Calculated properties

compound; space group; system; method; remark; result; lab value
Tl₂TeCl₆; #225; uniaxial strain ∥ [001]: -1%; GLLB-SC; -; hole effective mass m_h* harmonically averaged over directions 2.564 m0; -
ZnNaCO₃F; #187; -; PBE+D3; -; calculated lowest direct bandgap 1.914 eV; -
Al₂ScYN₄; #25; (100)-plane biaxial strain: -0.75%; PBE0; -; calculated band gap 2.60 eV; -
GeBi₄Te₇; #164; (0001)-plane biaxial strain: +1.5%; LDA; -; "energy difference ΔE with respect to the unstrained lattice 3.153 meV/atom; mean in-plane stress σ_∥ (positive = tensile) 1.045 GPa"; -
WPtSe₄; #10; under 4 GPa pressure; rev-vdW-DF2; -; "lattice constant a 5.278 Å; cell length b 3.493 Å; c-axis length 6.536 Å; volumetric mass density 9.579 g cm⁻³; ⟨d_NN⟩ 2.524 Å; minimum distance from Se to its nearest neighbors 2.513 Å"; -
WMoO6; P21/m; -2% biaxial strain in the (001) plane; rVV10; -; "hole effective mass m_h* harmonically averaged over directions 1.724 m0; mean in-plane stress σ_∥ (positive = tensile) -6.034 GPa"; -
Cd3ZnS4; P3m1; +1.2% biaxial strain in the (0001) plane; LDA; -; "lattice constant a 4.017 Å; c-axis length 12.99 Å; volumetric mass density 4.856 g cm⁻³; ⟨d_NN⟩ 2.422 Å; minimum distance from S to its nearest neighbors 2.294 Å; longest S–neighbour distance in the first coordination sphere 2.494 Å"; -
Ba2LaCu2BiO7; Pmm2; -; PBE; -; ΔH_f -1.94 eV/atom; -
Mn₂LaGe₂C; #123; -; PBE; -; ΔH_f -0.38 eV/atom; -
rock-salt rubidium bromide; -; -; PBE; without LO-TO splitting; ω_max(Γ) 76 cm-1; RbBr (Fm-3m): highest zone-centre phonon 88 cm⁻¹ (film, far-infrared transmission)
Mn₂SSe; #21; -; RPBE; -; net spin moment 0.00 μ_B/atom; -
MgKSb; #129; -; HSE06; -; calculated lowest direct bandgap 1.921 eV; -
Na4CuPdF8; P-1; +2.4% biaxial strain in the (001) plane; PBEsol; -; net spin moment 0.07 μ_B/atom; -
tantalum pentoxide; #139; under 7.5 GPa pressure; PBEsol; -; volume strain ε_V -4.704 %; -
water; #102; uniaxial strain ∥ [001]: +2.4%; LDA; doubtful; hole effective mass m_h* harmonically averaged over directions 1.825 m0; -
magnesium silicon nitride; #160; (0001)-plane biaxial strain: -3%; PET-OMat-S+D3(BJ) (machine-learned potential); without LO-TO splitting; ω_max(Γ) 1084 cm-1; unstrained MgSiN2 (wurtzite-derived orthorhombic, Pna21): highest zone-centre phonon 1026 cm⁻¹ (powder, Raman)
yttrium orthoaluminate; #155; -; PBEsol; -; static k value 18.0; YAlO3 (orthorhombic, Pnma): static permittivity 16 (at 1 MHz)
WGeSi; #12; -; MACE-MPA-0 (machine-learned potential); -; "Voigt–Reuss–Hill shear modulus 162.7 GPa; aggregate Young's modulus Y (VRH) 396.2 GPa; Poisson's ratio from the Hill-averaged bulk and shear moduli 0.218; isotropic aggregate V_P 6.409 km s⁻¹; aggregate shear-wave velocity V_S 3.850 km s⁻¹; θ_D from the mean sound velocity 521.7 K"; -
Co₃Ir₃W₂; #38; -; PBE; doubtful: it includes the strain energy of another functional's geometry; ΔH_f -0.19 eV/atom; -
MoWTi₂Si₄; #6; -; PBE; -; "lattice constant a 4.862 Å; cell length b 4.039 Å; c-axis length 5.957 Å; volumetric mass density 6.928 g cm⁻³; ⟨d_NN⟩ 2.530 Å; angle β between the conventional lattice vectors a and c 91.40 degrees"; -
Na2Mg2CSe; Pmm2; -; SevenNet-l3i5 (machine-learned potential); -; ΔH_f -0.11 eV/atom; -
BiSbSe3; R3m; -; PBEsol+D3; without LO-TO splitting; ω_max(Γ) 200 cm-1; -
HfZrSiO₆; #3; under 2 GPa pressure; optB88-vdW; -; conduction-band effective mass 0.60 m0; -
CuAlSe2; I-42d; on the lattice of CuAlS2; PBE; -; "⟨d_NN⟩ 2.303 Å; avg. NN distance at the Se site (4 neighbors) 2.306 Å"; -
GaAl4As5; I-4; on the lattice of GaAl4P5; AM05; doubtful; conduction-band effective mass 0.30 m0; -
Mo3ReS8; P-6m2; at 0.5 GPa; PBE; -; average DOS within approximately ±0.4 eV of the Fermi level 0.255 states/eV per atom; -
NbZr₃C₄; #166; (0001)-plane biaxial strain: -1%; PBEsol; -; "average DOS within approximately ±0.2 eV of the Fermi level 0.268 states/eV per atom; energy difference ΔE with respect to the unstrained lattice 4.309 meV/atom; mean in-plane stress σ_∥ (positive = tensile) -5.518 GPa"; -
Sn₂NaAs₂; #166; (0001)-plane biaxial strain: -0.5%; PBEsol; -; "lattice constant a 3.983 Å; c-axis length 27.61 Å; volumetric mass density 5.386 g cm⁻³; ⟨d_NN⟩ 2.758 Å; minimum distance from As to its nearest neighbors 2.679 Å; longest As–neighbour distance in the first coordination sphere 2.679 Å"; unstrained Sn2NaAs2 (R-3m): a = 4.006, c = 27.581 Å (diffraction)
Ta3Cr3C4; P3m1; -; PBE; -; atomic volume 11.3 Å^3/atom; -
carbon; #166; uniaxial ε_[11-20] = +1%, ε_⊥ = 0; rVV10; -; "energy difference ΔE with respect to the unstrained lattice 2.843 meV/atom; uniaxial stress (+ tensile, − compressive) 9.955 GPa"; -
Ti3CuAl2; P2/m; +1% biaxial strain in the (001) plane; MACE-MPA-0 (machine-learned potential); -; "energy difference ΔE with respect to the unstrained lattice 2.443 meV/atom; mean in-plane stress σ_∥ (positive = tensile) 2.467 GPa"; -
Al₄PNS₃; #187; -; PET-OMAD-S (machine-learned potential); -; ΔH_f -0.44 eV/atom; -